Simulation summary

At the PET-MAD-S 1.6 (machine-learned potential) level, Nb₂TaZrN₄ in P6̄m2 (+1.5% uniaxial strain along [0001]) shows a strain energy of 3.887 meV atom⁻¹ and an axial stress under uniaxial loading (tensile positive) of 7.635 GPa.
At the MACE-MPA-0 (machine-learned potential) level, ZnPt₆Si in P4/mmm shows a ΔHf of -0.36 eV per atom.
Experimentally, Pt2Y (Fd-3m) has a volume of 18.34 Å³/atom (diffraction). At the DFT (r2SCAN) level, Pt₂Y in Fd3̄m shows an atomic volume of 18.7 Å³ per atom.
At the PBE+U level, NbMnSr₂O₆ in I4/mmm shows a cell parameter a of 5.770 Å and a lattice parameter c of 7.834 Å.
According to DFT (PBE), TiZrSn₂O₆ in Amm2 has a density of 5.389 g cm⁻³, a mean NN distance of 2.000 Å, a cell parameter a of 3.934 Å, a cell length b of 7.882 Å, a lattice parameter c of 9.390 Å and a mean distance between the tin site and the 12 closest atoms of 2.918 Å.
According to DFT (PBE), a freestanding sheet of ZrWS₄ (+0.5% uniaxial strain in its plane, at right angles to a shortest lattice vector) has an in-plane strain perpendicular to the loading direction of -0.130 %.
At the rev-vdW-DF2 level, InAgB2C2 in P-3m1 shows an atomic volume of 11.2 Å³ per atom.
Experiment gives Zn2MgO3 (alloy, P63mc) a band gap of 3.99 eV (film, optical transmission). At the PBE+D4 level, Zn₂MgO₃ in P3̄m1 (at 6 GPa) shows a calculated Eg of 2.06 eV.
At the hybrid DFT (HSE06) level, AlScN₂ in R3̄m (+3% uniaxial strain along [11-20], other dimensions held) shows a calculated lowest direct band-gap energy E_dir of 3.889 eV.
At the MACE-MPA-0 (machine-learned potential) level, a freestanding sheet of Sb₂SSeTe (+4.5% biaxial strain in its plane) (remark: without LO-TO splitting) shows a highest-frequency Γ mode without LO–TO splitting of 196 cm^-1.
According to DFT (r2SCAN), Nb₃Ag₂S₆Te in Amm2 (+1.5% biaxial strain in the (001) plane) has a cell parameter a of 8.345 Å, a cell length b of 10.12 Å, a lattice parameter c of 5.722 Å, a density of 5.596 g cm⁻³, a mean NN distance of 2.510 Å and a shortest Ag–neighbor distance in the first coordination shell of 2.609 Å.
According to PET-OMat-S (machine-learned potential), ZnHg₂Te₃ in C2 (-2% biaxial strain in the (100) plane) (remark: without LO-TO splitting) has a highest-frequency Γ mode without LO–TO splitting of 185 cm^-1.
According to DFT (r2SCAN), GeSb₂Se₂Te₂ in R3̄m (+1.5% biaxial strain in the (0001) plane) has a cell parameter a of 4.216 Å, a lattice parameter c of 37.77 Å, a density of 6.248 g cm⁻³, a mean NN distance of 2.924 Å, a shortest Ge–neighbor distance in the first coordination shell of 2.837 Å and a maximum first-shell bond length around germanium of 2.837 Å.
According to DFT (r2SCAN), L12 InPt₃ in Pm3̄m (remark: without LO-TO splitting) has a highest-frequency Γ mode without LO–TO splitting of 182 cm^-1.
As measured, PdCo (Fm-3m) has a saturation moment per atom of 1.16 μB (extrapolated to 0 K and infinite field, magnetic induction). At the DFT (PBEsol) level, PdCo in R3̄m shows a net magnetic moment μ of 1.13 μB per atom.
According to PBE+D3, BiSbSeTe2 in Cm has a calculated Eg of 0.15 eV.
According to DFT (PBE), TiSiO₄ (titanium orthosilicate) in C2 has a density of 1.838 g cm⁻³, a mean NN distance of 1.680 Å, a cell parameter a of 5.644 Å, a cell length b of 9.776 Å, a lattice parameter c of 9.167 Å and a β (conventional cell) of 90.00 °.
At the PBE+U level, Mn₂BaAs₂O₈ in R3̄ shows a net magnetic moment μ of 0.00 μB per atom.
According to DFT (PBE), GeSiO₄ in C2 has a calculated Eg of 3.90 eV.
At the PBE+U level, VSr₂O₃F in P4/nmm shows a largest local magnetic moment (spin contribution) of 1.860 μ_B.
At the HSEsol level, Zn₃Ba₂As₂O₂ in I4/mmm shows a calculated lowest direct band-gap energy E_dir of 1.079 eV.
At the PET-MAD-S 1.6+D3(BJ) (machine-learned potential) level, AlB₇P₈ in Pmm2 (remark: without LO-TO splitting) shows a highest-frequency Γ mode without LO–TO splitting of 1044 cm^-1.
At the DFT (PBEsol) level, Pb₂SSe in R3̄m shows a ΔHf of -0.54 eV per atom.
At the DFT (PBE) level, RbCs in P4/mmm (+3% biaxial strain in the (100) plane, other dimensions held) shows a D(E) averaged from about 0.2 eV below to about 0.2 eV above EF of 1.001 states/eV per atom, an average band velocity magnitude at EF of 4.654 10⁵ m/s, a strain energy of 3.323 meV atom⁻¹ and a mean in-plane stress (negative in compression) of 0.155 GPa.
At the DFT-LDA level, HfSi (hafnium monosilicide) in Cmmm shows a D(E) averaged from about 0.2 eV below to about 0.2 eV above EF of 0.385 states/eV per atom.
Experimentally, Si (Fd-3m) at ambient pressure has a volume of 20.02 Å³/atom (diffraction). At the DFT (PBEsol) level, simple cubic silicon (at 10 GPa) shows an atomic volume of 14.7 Å³ per atom.
According to DFT (r2SCAN), a freestanding sheet of TiS₂ (titanium disulfide) has a conduction band minimum below the vacuum level of 5.76 eV.
At the DFT (PBEsol) level, HfNiSi4 in P2/c shows a cell parameter a of 5.734 Å, a cell length b of 4.883 Å, a lattice parameter c of 6.291 Å, a density of 6.617 g cm⁻³, a mean NN distance of 2.371 Å and a β (conventional cell) of 95.21 °.
At the DFT (r2SCAN) level, PdCo3Ge2Si2 in Pm shows an atomic volume of 13.0 Å³ per atom.
At the DFT (PBEsol) level, indium vanadate-I shows a lowest zone-center optical phonon frequency (negative if imaginary) of 37.89 cm^-1, an orientationally averaged electronic relative permittivity εr,∞ of 4.115 and a direction-averaged n(0) of 2.029.
According to rSCAN, Zr₂CaBaO₆ in Pmm2 (remark: doubtful: it includes the strain energy of another functional's geometry) has a ΔHf of -3.56 eV per atom.
According to rigid-ion Morse (force field), SnGeO₄ in R3̄m has an atomic volume of 24.7 Å³ per atom.